First-principles data

CsGaBr₄ (space group Pnma) by DFT (PBEsol) -> volume per atom 37 Å³ per atom
MgNi₅ (space group Cmmm) by r2SCAN+rVV10 -> volume per atom 11 Å³ per atom
Ba₂Cd (space group I4/mmm) by r2SCAN meta-GGA -> volume per atom 47 Å³ per atom; vs lab value: volume 46.23 Å³/atom (diffraction)
TaWNb₂Si₄P₄ (space group I4mm) by DFT (PBEsol) -> volume per atom 15 Å³ per atom
InCrO3 (space group Pnma) by PET-OMat-S (machine-learned potential) (remark: not the ground state) -> volume per atom 11 Å³ per atom
NbW₂Mo (space group Immm) by HSE06 hybrid DFT -> volume per atom 16 Å³ per atom
CaVGe3 (space group P63/mmc) by SevenNet-0 (machine-learned potential) -> volume per atom 19 Å³ per atom
Co₄Ge₆SnSi (space group Cm) by PET-OMat-S (machine-learned potential) -> volume per atom 15 Å³ per atom